DFT results

MgZnSi2O6 (R3, no. 146) by DFT (r2SCAN) => elastic modulus C13 86.54 GPa, elastic modulus C33 347.3 GPa, elastic modulus C44 71.57 GPa, Poisson's ratio νH in the Hill approximation 0.278, longitudinal acoustic velocity (polycrystalline average) 8.887 km s⁻¹, aggregate shear-wave velocity VS 4.929 km s⁻¹
dimercury dichloride (HgCl) (I4/mmm, no. 139) by rev-vdW-DF2 => elastic modulus C13 16.26 GPa, elastic modulus C33 76.33 GPa, elastic modulus C44 8.28 GPa, Poisson's ratio νH in the Hill approximation 0.343 [measured: C13 = 15.6 GPa, C33 = 80.4 GPa (calomel, single crystal, 293 K), C44 = 8.46 GPa (calomel, single crystal, 293 K), Poisson's ratio = 0.351 (tetragonal, 298 K, Hill average of single-crystal constants, Brillouin scattering elastic constants)]
TaAl (R-3m) by DFT-PBE => elastic modulus C13 67.50 GPa, elastic modulus C33 304.6 GPa, elastic modulus C44 30.52 GPa
Li2TaSbO6 (R3, no. 146) by DFT-PBE => elastic modulus C13 92.03 GPa, elastic modulus C33 280.3 GPa, elastic modulus C44 119.0 GPa, Poisson's ratio νH in the Hill approximation 0.203, longitudinal acoustic velocity (polycrystalline average) 6.553 km s⁻¹, aggregate shear-wave velocity VS 3.999 km s⁻¹